Computed values

SnGeBi4Te8 (C2/m, monoclinic), free-standing 2D crystal, 2-layer-thick film by rev-vdW-DF2 => calculated E_g^dir 0.560 eV
In2AlPAs2(010) surface (Cm, monoclinic), d_slab = 6.3 Å by GGA-PBE => calculated E_g^dir 0.979 eV
monoclinic Li2ZrO3 (C2/c) by BLYP => calculated E_g^dir 3.884 eV; vs experimental value: smallest direct gap 5.5 eV (powder, UV-vis diffuse reflectance)
Pb2SSe(11-20) surface (R-3m, rhombohedral), d_slab = 8.6 Å by GGA-PBEsol => calculated E_g^dir 1.263 eV; vs experimental value: bulk PbS0.5Se0.5 (alloy, Fm-3m): band gap 0.33 eV (300 K)
Cs2CuNbSe4 (Fddd, orthorhombic) by HSE06 => calculated E_g^dir 2.914 eV
InS (P63/mmc), sheet, 1 layer by rev-vdW-DF2 => calculated E_g^dir 1.862 eV; vs experimental value: bulk InS (orthorhombic, Pnnm): smallest direct gap 2.58 eV (single crystal, 10 K, optical absorption)
aluminum antimonide(110) surface, d_slab = 6.6 Å by MS2 => calculated E_g^dir 0.599 eV; vs experimental value: bulk AlSb (zincblende, F-43m): smallest direct gap 2.4 eV
2H-tin disulfide, free-standing 2D crystal, 2-layer-thick film by HSE06 => calculated E_g^dir 2.579 eV; vs experimental value: bulk SnS2 (CdI2 type (C6), P-3m1): smallest direct gap 2.88 eV (direct transition, optical absorption)
ilmenite-type ZnTiO3 (R-3), (0001) surface, 9.2 Å film by r²SCAN => calculated E_g^dir 3.631 eV; vs experimental value: bulk ZnTiO3 (R-3): band gap 3.1 eV
Ge2SSe(010) surface (Cm, monoclinic), d_slab = 3.8 Å by LDA => calculated E_g^dir 1.434 eV; vs experimental value: bulk Ge2SSe (alloy, Pnma): smallest direct gap 1.38 eV (polarised absorption and photoreflectance)
B1 lead telluride(001) surface, d_slab = 9.7 Å by WC => calculated E_g^dir 0.741 eV; vs experimental value: bulk PbTe (rocksalt, Fm-3m): smallest direct gap 0.32 eV (300 K, direct)
SiGe(0001) surface (P63/mmc, hexagonal), film thickness: 12.8 Å, termination: H by HSE06@PBE => calculated E_g^dir 1.592 eV
α-germanium selenide, free-standing 2D crystal, 4-layer-thick film by RPBE => calculated E_g^dir 1.002 eV; vs experimental value: GeSe (Pnma): smallest direct gap 1.52 eV (nanostructure, 4 layers, diffuse reflectance)
GaAl2Sb3 (Imm2, orthorhombic) by LAK => calculated E_g^dir 1.636 eV
Al2GaAs3(11-20) surface (P3m1, trigonal), d_slab = 4.0 Å by PBE0@PBE => calculated E_g^dir 3.286 eV
Pb5SeTe4 (R-3m), (11-20) surface, 9.0 Å film by r2SCAN+rVV10 => calculated E_g^dir 1.199 eV